Calculated properties

crystal	space group	case	experiment	functional	remark	result
GeSi5	#44	-	-	PBEsol	-	lattice constant a 3.876 Å; lattice constant b 11.62 Å; lattice constant c 5.475 Å; density 2.869 g/cm³; mean distance to the nearest neighbour 2.361 Å; shortest distance from Ge to its first shell of neighbours 2.396 Å
CaSc2Si2O8	P-3c1	-	-	PBE	-	lattice constant a 5.378 Å; lattice constant c 15.47 Å; density 2.692 g/cm³; mean distance to the nearest neighbour 1.748 Å
Mo3NiTi2	#156	P = 5 GPa	-	PBEsol	-	lattice constant a 2.707 Å; lattice constant c 13.76 Å; density 8.409 g/cm³; mean distance to the nearest neighbour 2.636 Å; shortest distance from Mo to its first shell of neighbours 2.616 Å; longest distance from Mo to its first shell of neighbours 2.892 Å
Pb3SiV3Zr2	#189	-	-	PBE	-	lattice constant a 8.480 Å; lattice constant c 5.730 Å
BiSbSeTe2	#8	+2% isotropic strain within the (001) plane	-	PBE+D3(BJ)	-	lattice constant a 20.32 Å; lattice constant b 4.334 Å; lattice constant c 7.235 Å; density 7.020 g/cm³; mean distance to the nearest neighbour 2.933 Å; shortest distance from Se to its first shell of neighbours 2.772 Å
InMo6S8	#148	-2.25% isotropic strain within the (0001) plane	unstrained InMo6S8 (rhombohedral, R-3): a = 9.46, c = 10.68 Å (hexagonal axes)	PBEsol	-	lattice constant a 9.000 Å; lattice constant c 11.32 Å; density 5.940 g/cm³; mean distance to the nearest neighbour 2.410 Å; shortest distance from In to its first shell of neighbours 2.718 Å; longest distance from In to its first shell of neighbours 2.718 Å
ordered GaP0.5As0.5	#156	-1.5% isotropic strain within the (0001) plane	-	PBEsol	-	lattice constant a 3.850 Å; lattice constant c 6.486 Å; density 4.894 g/cm³; mean distance to the nearest neighbour 2.367 Å; shortest distance from As to its first shell of neighbours 2.397 Å; longest distance from As to its first shell of neighbours 2.449 Å
PtSi4Ti3	#6	+2% isotropic strain within the (001) plane	-	PBEsol	-	lattice constant a 5.022 Å; lattice constant b 3.789 Å; lattice constant c 6.164 Å; density 6.393 g/cm³; mean distance to the nearest neighbour 2.494 Å; shortest distance from Si to its first shell of neighbours 2.464 Å
C3Ge2Si5	#44	-	-	LDA	-	lattice constant a 3.101 Å; lattice constant b 3.601 Å; lattice constant c 25.42 Å; density 3.765 g/cm³; mean distance to the nearest neighbour 2.008 Å; shortest distance from C to its first shell of neighbours 1.851 Å
hexagonal tantalum disilicide	-	-	a = 4.782, c = 6.569 Å (CrSi2 type, hexagonal), density 9.2 g/cm³	r2SCAN	-	lattice constant a 4.780 Å; lattice constant c 6.555 Å; density 9.109 g/cm³; mean distance to the nearest neighbour 2.566 Å; shortest distance from Ta to another atom 2.603 Å
MoReS2Se2	-	sheet, +3% uniaxial strain in its plane, at right angles to a shortest lattice vector	-	PBEsol	-	lattice constant a 3.124 Å; lattice constant b 5.715 Å; mean distance to the nearest neighbour 2.425 Å; height between the outermost atoms 3.400 Å; shortest distance from S to its first shell of neighbours 2.367 Å; longest distance from S to its first shell of neighbours 2.476 Å
Ru2S2SeSn	#7	uniaxial [010] strain of +1%	-	PBEsol	-	lattice constant a 6.110 Å; lattice constant b 6.082 Å; lattice constant c 6.096 Å; density 7.338 g/cm³; mean distance to the nearest neighbour 2.361 Å; shortest distance from S to its first shell of neighbours 2.258 Å
Hf6ZrN7	C2/m	+2.4% biaxial strain in the (001) plane	-	r2SCAN	-	lattice constant a 10.87 Å; lattice constant b 3.266 Å; lattice constant c 9.476 Å; density 12.52 g/cm³; mean distance to the nearest neighbour 2.243 Å; shortest distance from Hf to its first shell of neighbours 2.217 Å
aluminum antimonide (AlSb)	#166	-	AlSb (F-43m): density 4.2176 g/cm³ (289 K, specific gravity 16/4 C)	r2SCAN	-	lattice constant a 3.253 Å; lattice constant c 14.78 Å; density 5.470 g/cm³; mean distance to the nearest neighbour 3.098 Å
ordered CsSn0.5Ge0.5I3	#123	-	-	PBEsol	-	lattice constant a 6.018 Å; lattice constant c 11.99 Å; density 4.659 g/cm³; mean distance to the nearest neighbour 3.210 Å
Au3Co3Sn2	#160	P = 6 GPa	-	LDA	-	lattice constant a 4.061 Å; lattice constant c 26.18 Å; density 13.39 g/cm³; mean distance to the nearest neighbour 2.524 Å; shortest distance from Sn to its first shell of neighbours 2.506 Å; longest distance from Sn to its first shell of neighbours 2.958 Å
sodium selenate (Na2SeO4)	#70	uniaxial [001] strain of +1.6%	Na2SeO4 (Fddd): a = 6.099, b = 10.163, c = 12.59 Å (diffraction, on the paper's own axes); unstrained Na2SeO4 (Fddd): density 3213 kg/m³ (290 K)	PBE	-	lattice constant a 6.159 Å; lattice constant b 10.33 Å; lattice constant c 12.98 Å; density 3.039 g/cm³; mean distance to the nearest neighbour 1.885 Å; shortest distance from O to its first shell of neighbours 1.676 Å
SnGe2Se2Te	P3m1	+1.5% uniaxial strain along [11-20]	-	PBE	-	lattice constant a 4.151 Å; lattice constant c 10.65 Å; density 5.693 g/cm³; mean distance to the nearest neighbour 2.789 Å; shortest distance from Te to its first shell of neighbours 2.835 Å; longest distance from Te to its first shell of neighbours 2.858 Å
MoCo2B4	Immm	+1.5% biaxial strain in the (010) plane	MoCo2B4 (Immm): a = 3.013, b = 3.072, c = 12.524 Å (single crystal, 293 K, single-crystal X-ray diffraction, on the paper's own axes)	PBEsol	-	lattice constant a 3.052 Å; lattice constant b 3.001 Å; lattice constant c 12.55 Å; density 7.427 g/cm³; mean distance to the nearest neighbour 1.951 Å; shortest distance from B to its first shell of neighbours 1.810 Å
PdPtS2Se2	#4	uniaxial [100] strain of -1.5%	-	rev-vdW-DF2	-	lattice constant a 5.544 Å; lattice constant b 7.899 Å; lattice constant c 5.743 Å; density 6.913 g/cm³; mean distance to the nearest neighbour 2.306 Å; shortest distance from Pd to its first shell of neighbours 2.345 Å
CHf2N	#123	-0.8% isotropic strain within the (001) plane	-	PBEsol	-	lattice constant a 3.191 Å; lattice constant c 4.560 Å; density 13.70 g/cm³; mean distance to the nearest neighbour 2.256 Å; shortest distance from N to its first shell of neighbours 2.256 Å; longest distance from N to its first shell of neighbours 2.280 Å
SnGeO4	I41md	-1.5% biaxial strain in the (001) plane	-	PBEsol	-	lattice constant a 6.429 Å; lattice constant c 6.168 Å; density 6.652 g/cm³; mean distance to the nearest neighbour 1.910 Å; shortest distance from Sn to its first shell of neighbours 1.997 Å; longest distance from Sn to its first shell of neighbours 2.069 Å
AlGaO3	#8	+0.75% isotropic strain within the (001) plane	-	PBEsol	-	lattice constant a 12.16 Å; lattice constant b 3.003 Å; lattice constant c 5.698 Å; density 4.760 g/cm³; mean distance to the nearest neighbour 1.830 Å; shortest distance from O to its first shell of neighbours 1.776 Å
MgAlSe2I	P2/m	-	-	PBEsol	-	lattice constant a 4.610 Å; lattice constant b 3.693 Å; lattice constant c 8.068 Å; density 4.134 g/cm³; mean distance to the nearest neighbour 2.593 Å; β of the conventional cell 100.6 °
AgCu2Sb	P3m1	-1.5% uniaxial strain along [11-20]	-	PBE	-	lattice constant a 4.363 Å; lattice constant c 13.02 Å; density 8.386 g/cm³; mean distance to the nearest neighbour 2.631 Å; shortest distance from Ag to its first shell of neighbours 2.526 Å; longest distance from Ag to its first shell of neighbours 3.349 Å
Mn6N2PdRu	#123	+0.75% isotropic strain within the (001) plane	-	PBE	doubtful	lattice constant a 3.907 Å; lattice constant c 7.743 Å; density 7.938 g/cm³; mean distance to the nearest neighbour 2.098 Å; shortest distance from Mn to its first shell of neighbours 1.933 Å; longest distance from Mn to its first shell of neighbours 1.960 Å
yttrium oxyorthogermanate (Y2GeO5)	#15	-1.2% isotropic strain within the (100) plane	Y2GeO5 (C2/c): b = 6.829 Å (300 K, powder XRD, on the paper's own axes); unstrained Y2GeO5 (phase not stated): density 4.83 g/cm³	PBEsol	-	lattice constant a 14.95 Å; lattice constant b 6.718 Å; lattice constant c 10.27 Å; density 5.013 g/cm³; mean distance to the nearest neighbour 1.916 Å; shortest distance from Y to its first shell of neighbours 2.185 Å
Cd4PbSe5	#44	-0.75% isotropic strain within the (010) plane	-	PBE	-	lattice constant a 4.393 Å; lattice constant b 23.01 Å; lattice constant c 6.248 Å; density 5.531 g/cm³; mean distance to the nearest neighbour 2.707 Å; shortest distance from Se to its first shell of neighbours 2.673 Å
cubic perovskite cesium tin tribromide	-	-	a = 5.803 Å (cubic perovskite, 300 K, powder XRD)	PBEsol	-	lattice constant a 5.753 Å; density 4.285 g/cm³; mean distance to the nearest neighbour 3.115 Å; shortest distance from Br to its first shell of neighbours 2.876 Å; longest distance from Br to its first shell of neighbours 2.876 Å
Al5P4As	I-4	-	-	PBEsol	-	lattice constant a 8.711 Å; lattice constant c 5.510 Å; density 2.651 g/cm³; mean distance to the nearest neighbour 2.377 Å
ordered Sc0.6Al0.4N	#12	uniaxial [100] strain of -0.75%	-	PBEsol	-	lattice constant a 9.998 Å; lattice constant b 3.049 Å; lattice constant c 7.484 Å; density 4.286 g/cm³; mean distance to the nearest neighbour 2.110 Å; shortest distance from Al to its first shell of neighbours 2.079 Å
Co2O5Sr2	#123	moments aligned ferromagnetically	-	PBE	-	lattice constant a 5.542 Å; lattice constant c 3.680 Å; density 5.482 g/cm³; mean distance to the nearest neighbour 2.023 Å